rock-salt FRb (Fm-3m)
functional: derived from r²SCAN and from the RPA on the volume (on PBEsol's orbitals)
shrinkage by the RPA: 0.5 %

Sr14(O2)15 (P-1)
functional: r2SCAN
formation energy: -1.97 eV/atom

Co3GeS2Sn (R-3m)
functional: r2SCAN
calculated band gap: 0.00 eV

Ba2GaTe5Y (Cmc21)
functional: HSE06 under pressure (with r²SCAN+rVV10's cells and pressures)
least direct HSE06 gap's slope with the logarithm of the volume: 2.01 eV

Ti2O3 (I213)
functional: r²SCAN+U+rVV10
formation energy: -3.16 eV/atom
measured: Ti2O3 (R-3c): formation enthalpy = -1521 kJ/mol (298 K, Kubaschewski thermochemical tables)

B3Bi2O10P (P1)
functional: r2SCAN
mass that the first step gives off as O2: 3.7 %

CeN5Ta3 (Cmcm)
functional: PBE
bulk modulus: 236 GPa

BrSbTe (P3m1)
functional: r²SCAN+rVV10
density: 5.50 g/cm³
energy above competing phases: -26 meV/atom
cohesive energy: 2.65 eV/atom